Compound; Space group; Theory; Calculated energy band gap [eV]; experiment
Cs4PtCO3; P-6m2; r²SCAN+rVV10; 2.3; -
MoSeI; F-43m; HSE06; 1.8; -
MoFe3Si6; P-4c2; r²SCAN; 0.0; -
HgReCl6; R3; HSE06; 2.5; -
CsWCl6; C2/c; r²SCAN+U; 1.2; -
Cs2CaSnBr6; P2_1/c; HSEsol; 3.9; -
LuCuOSe; P4/nmm; HSE06; 2.1; -
Na2Hg2Te3; I2_13; HSE06+D3; 1.1; -
BaAuF7; P-1; HSE06; 3.2; -
PtIF; Pc; HSE06; 1.6; -
B2Se3Cl3; P6/m; HSE06; 2.5; -
LiMg2Ge; Fm-3m; PBE; 0.0; -
Os3Al2Ge3; P-4n2; HSE06; 1.6; -
cubic spinel NiMn2O4; -; r²SCAN; 0.0; -
defect chalcopyrite ZnAl2Se4; -; DD-r²SCANH with spin-orbit coupling; 3.8; band gap = 3.5 eV (single crystal, 298 K)
Sc3ZrAs3S; P4/mmm; r²SCAN; 0.0; -
Mg2OF2; P-3m1; HSE06; 7.1; -
Zr8H9; F-43m; PBEsol; 0.0; -
rock-salt BaO; -; r²SCANh; 3.1; band gap = 3.98 eV (NaCl structure, 2 K, direct, at X)
MnCoP; P-62m; r²SCAN; 0.0; -
Ca2MgSi2O7; C2/c; HSE06; 5.9; Ca2MgSi2O7 (P-421m): optical gap = 7.0 eV (roughly, between 10 K and room temperature, from the excitation spectra of Eu²⁺)
KCuSc2Se4; R3m; HSE06; 1.4; -
Cs2BeCo2Te4; P42/nnm; r²SCAN+rVV10; 0.8; -
KTaS2; P6_3/mmc; HSE06; 1.2; -
KNaCdTe2; Cccm; HSE06; 2.2; -
tetragonal BaWO4; -; HSE06; 6.3; -
Pb2Cl3F; Fdd2; HSE06; 4.4; -
Cs2ZrF6; P6_3mc; an optimally tuned hybrid with spin-orbit coupling; 12.3; -
cubic CdO2; Pa-3; HSE06; 3.2; -
V6O13; Fmmm; r²SCAN; 0.0; V6O13 (phase not stated): band gap = 0.12 eV (100 K, insulating phase, approximate, angle-integrated photoemission gap, soft X-ray photoemission)
V5NiGa2; P-4m2; r²SCAN; 0.0; -
Fe2Ni2ZnB4; Immm; r²SCAN; 0.0; -